DFT results

[HSE06] BiO6PbSbSr [F-43m, No. 216]: calculated smallest direct gap = 2.477 eV
[HISS] Pu [Fddd, No. 70], +3.6% biaxial (010) strain at constant perpendicular cell length (remark: doubtful: it relaxed to a cell whose proportions differ from the given one's by over 8%): density of states within about 0.2 eV of the Fermi level = 0.345 states/eV per atom, mean Fermi velocity = 3.215 10⁵ m/s, energy relative to the unstrained cell = 89.65 meV/atom, mean in-plane stress, positive in tension = 21.31 GPa
[SCAN] As2In3Sb [P-3m1, No. 164]: density of states within about 0.2 eV of the Fermi level = 0.459 states/eV per atom
[r2SCAN] AgCo8NiPt2 [P2/m, No. 10]: density of states within about 0.4 eV of the Fermi level = 0.724 states/eV per atom, spin polarisation near the Fermi level = -64.08 %, largest spin moment on one atom = 2.120 μB
[PET-MAD-S 1.6 (machine-learned potential)] K3RbHgP2 [R3m]: volume = 36.7 Å³ per atom
[r2SCAN] Ag4NpO5 [I4/m, No. 87]: formation energy = -1.21 eV per atom
[HSE06] Al4Co3Ru [P4/mmm, No. 123] (remark: doubtful: it includes the strain energy of another functional's geometry): formation energy = -0.57 eV per atom
[MACE-MPA-0 (machine-learned potential)] YSc2Te3 [P-3m1]: bulk modulus = 58 GPa
[WC] A15 GeNb3, -1.5% biaxial (111) strain at constant perpendicular cell length (remark: doubtful: the cells may differ in a second way, such as a distortion that only some of them made, so their differences needn't come from the stated change): density of states within about 0.2 eV of the Fermi level = 1.296 states/eV per atom
[HSE06+D3] C9H7N5 [P-1, No. 2], at p = 1.5 GPa: volume = 9.4 Å³ per atom; vs measured: C9H7N5 (P-1) at ambient pressure: volume = 10.68 Å³/atom (293 K, diffraction)
[HSE06+D3] kawazulite (Bi2SeTe2), under uniaxial strain of +3% in the [11-20] direction: calculated smallest direct gap = 0.478 eV, energy relative to the unstrained cell = 5.667 meV/atom, uniaxial stress, positive in tension = 1.720 GPa; vs measured: unstrained Bi2SeTe2 (R-3m): band gap = 0.3 eV
[r2SCAN] As2NaSn2 [R-3m, No. 166], under uniaxial strain of -1.5% in the [1-100] direction: density of states within about 0.2 eV of the Fermi level = 0.268 states/eV per atom, energy relative to the unstrained cell = 1.189 meV/atom, uniaxial stress, positive in tension = -1.097 GPa
[PBEsol] La2Pt4InSi3 [P-4m2], -1% biaxial strain in the (001) plane (remark: doubtful): density of states within about 0.2 eV of the Fermi level = 0.517 states/eV per atom
[LDA] MoSSe3Ta [P3m1, No. 156]: density of states within about 0.2 eV of the Fermi level = 0.485 states/eV per atom
[MS2] Zr3NbAl2C2 [P3m1], +1% biaxial strain in the (0001) plane: density of states within about 0.2 eV of the Fermi level = 0.368 states/eV per atom
[HSE06] PbZn3SSe3 [Pmm2]: electron effective mass = 0.29 electron masses